Computed values

Compound  Symmetry  Case  Theory  Remark  Result  observed
NaBVO₄  I4̄, tetragonal  -  PBEsol+DMFT  -  largest paramagnetic-state d-shell local moment at long times 0.973 Bohr magnetons; largest instantaneous d-shell magnetic moment 1.554 Bohr magnetons  -
WLuBa₂O₆  C2/m, monoclinic  -  HSE06  without LO-TO splitting  highest optical phonon frequency at Γ 812 cm^-1  -
Fe2CoMn2Ni  P4mm  on the lattice of Fe2CoPt2Ni  HSE06  -  net magnetic moment μ 2.83 μ_B/atom  -
BiGaF6  R-3  -  PET-OMAD-S (machine-learned potential)  -  lowest optical phonon frequency at Γ (imaginary shown as negative) 96.86 cm^-1  -
Na₂KAs  Fm3̄m, cubic  -  LDA  -  computed lowest direct bandgap 0.663 eV  -
Ga₂AsSb  Cm, monoclinic  uniaxially strained by -3% along [100]  HSE06  -  computed VBM–CBM gap 0.81 eV  unstrained GaAs0.5Sb0.5 (alloy, F-43m): band gap 0.81 eV
MoNb₂Ta₄  Cmmm, orthorhombic  -  PBEsol  -  bulk modulus B_0 203 GPa  -
hexagonal LiO  P6₃/mmc, hexagonal  uniaxially strained by -1.5% along [112̄0]  WC  -  atomic volume 8.0 Å^3/atom  unstrained LiO (P63/mmc): volume 8.47 Å³/atom (diffraction)
Rh₅W₃  Amm2, orthorhombic  -  HSE06  without LO-TO splitting  highest optical phonon frequency at Γ 253 cm^-1  -
GaInAuCa  C2/m, monoclinic  P = 3 GPa  r2SCAN  -  computed VBM–CBM gap 0.00 eV  -
Cd₄BeMgSe₂Te₄  C2, monoclinic  uniaxially strained by +2% along [010]  r2SCAN  -  atomic volume 30.4 Å^3/atom  -
Al₃Ga  Cmmm, orthorhombic  -  HSE06  -  average DOS within approximately ±0.2 eV of the Fermi level 0.362 states/eV per atom  -
tetragonal TiBaO₃  -  -  PBEsol  -  heat of formation -3.23 eV per atom  formation enthalpy -3.4405 eV/atom (298 K)
AgCNS  R3m, rhombohedral  uniaxially strained by +1% along [11̄00]  HSE06  -  computed VBM–CBM gap 3.39 eV  AgCNS (C2/c): band gap 3.4 eV (powder, nanostructure, diffuse reflectance)
2H-NbS₂  P6₃/mmc, hexagonal  strained +2.25% in shear between [11̄00] and [0001]  GFN1-xTB (tight binding)  doubtful: it relaxed to a cell whose proportions differ from the given one's by over 8%  average DOS within approximately ±0.2 eV of the Fermi level 1.079 states/eV per atom; E_strained − E_unstrained -12.50 meV atom⁻¹; σ_shear -0.367 GPa  -
HfNb₅  C2/m, monoclinic  in the unit cell of Nb₅V  PET-OMAD-S (machine-learned potential)  without LO-TO splitting  highest optical phonon frequency at Γ 202 cm^-1  -